Fe1 Ni1 Se2 [No. 115] by r2SCAN+rVV10 (remark: not the ground state; doubtful) -> V/N 19 Å^3/atom
ordered Sc₀.₈Ga₀.₂N [No. 166] by SevenNet-l3i5+D3(BJ) (machine-learned potential) -> V/N 11 Å^3/atom
MgSnO2 [P4mm] by PBE+D3(BJ) -> V/N 17 Å^3/atom
Cd3 P2 [No. 206] by MACE-MPA-0 (machine-learned potential) -> V/N 25 Å^3/atom; vs observed: Cd3 P2 (Pn-3m): volume 22.25 Å³/atom (diffraction)
Bi1 Se4 Ta1 [No. 8], -1% biaxial strain parallel to (100) by optB88-vdW -> V/N 27 Å^3/atom
Au1 Ni3 [No. 44], +1% biaxial strain parallel to (010) by DFT-PBEsol -> V/N 12 Å^3/atom
Al2 Ni9 Pd1 [No. 123] by EAM (force field) -> V/N 12 Å^3/atom
V4ZnPbC2 [P-6m2] by DFT-PBE -> V/N 13 Å^3/atom
BaMnSb2 [I4/mmm], +3% biaxial strain in the (001) plane by DFT-PBEsol -> V/N 30 Å^3/atom; vs observed: unstrained BaMnSb2 (I4/mmm): volume 31.22 Å³/atom (diffraction)
Gd1 Hg1 Mg1 Pt1 [No. 216] by PBEsol+U -> V/N 20 Å^3/atom
NiPd [P-3m1], -1.5% uniaxial strain along [11-20] by DFT-PBE -> V/N 13 Å^3/atom
N4 Nb1 Ta1 V2 [No. 25], +3% biaxial strain parallel to (001) by DFT-PBE -> V/N 10 Å^3/atom
As1 Au1 Sr1 [No. 194], +1.5% biaxial strain parallel to (101̄0) by vdW-DF-C09 -> V/N 25 Å^3/atom
NiAs-type NiSb, relaxed from P63/mmc by MACE-MPA-0 (machine-learned potential) -> V/N 18 Å^3/atom; vs observed: volume 17.22 Å³/atom (diffraction)
ordered Ge₁.₅Si₁.₅N₄ [No. 166] by PET-OMAD-S (machine-learned potential) -> V/N 9 Å^3/atom
Cr2 Fe2 Ti1 Zr1 [No. 38] by DFT-PBE -> V/N 14 Å^3/atom